Calculated properties

Compound  Space group  Functional  Volume [Å³ per atom]  expt.
Ca2AuN  Cmcm, orthorhombic  PBEsol  19.1  volume = 19.89 Å³/atom (diffraction)